Calculated properties

Compound; Symmetry; System; Functional; Remark; Average volume per atom [Å^3/atom]; measured
In2NP; P3m1; +1.5% biaxial strain in the (0001) plane; r2SCAN meta-GGA; -; 20.7; -
NbPt; Amm2; +1% uniaxial strain along [001]; r2SCAN meta-GGA; -; 16.7; -
NiAs-type barium oxide; P63/mmc; started as P63/mmc; r2SCAN meta-GGA; -; 20.5; -
ordered ZnSe0.5Te0.5; R3m; -; PET-OMAD-S (machine-learned potential); -; 25.2; -
WPt2Cu; Cmmm; -; SevenNet-l3i5 (machine-learned potential); doubtful: it relaxed to a cell whose proportions differ from the given one's by over 8%; 14.8; -
Na3InP2; Ibam; -1% biaxial strain in the (001) plane; WC; -; 24.3; unstrained Na3InP2 (P21/c): volume 22.15 Å³/atom (diffraction)
sodium hexafluoroplatinate; Fm-3m; -; DFT (PBEsol); -; 13.6; -
CdB2O4; Cccm; -; SCAN+rVV10; -; 9.3; -
Hf4C3N; Pm-3m; -; rev-vdW-DF2; -; 12.2; -
Mo3HfS7Te; P3m1; -; HSE06+D3(BJ); -; 18.3; -
Ta3AgAu2; C2/m; -; DFT (PBEsol); -; 16.9; -
magnesium metagermanate ilmenite; -; -3% biaxial strain in the (10-10) plane; r2SCAN meta-GGA; -; 9.3; unstrained MgGeO3 (R-3): volume 9.67 Å³/atom (diffraction)
ordered BaCaSi0.5Ge0.5O4; Pm; -; DFT (PBEsol); -; 15.4; -
ordered Mg0.5Zn0.5Te; P-4m2; -2.4% uniaxial strain along [001]; DFT (PBEsol); -; 30.5; -
Sn2Sb2Te5; P-3m1; -; rVV10; -; 34.0; -
Ru2ZrGe; P4/mmm; -; HSEsol; -; 14.7; -
indium antimonide; I41/amd; -; DFT (PBEsol); -; 26.2; InSb (F-43m): volume 34.12 Å³/atom (diffraction)
Ti3Zn2Cd; Cmmm; -; optPBE-vdW; doubtful; 16.8; -
ordered Ga0.75Al0.25Sb; Amm2; -; DFT (PBEsol); -; 28.7; -
r-boron nitride; -; -1% biaxial strain in the (0001) plane; GFN1-xTB (tight binding); -; 9.1; unstrained BN (F-43m): volume 5.91 Å³/atom (diffraction)
ordered BeS0.5Se0.5; I-42d; at 10 GPa; DFT-LDA; -; 13.7; -
ScCu4In; F-43m; +2.4% uniaxial strain along [001]; PET-OMat-S (machine-learned potential); -; 14.9; -
Ti2WAl3; P2/m; -; MACE-MPA-0 (machine-learned potential); -; 15.7; -
ordered ZnS0.4Se0.6; Imm2; -2.4% uniaxial strain along [010]; MACE-MPA-0 (machine-learned potential); -; 22.0; -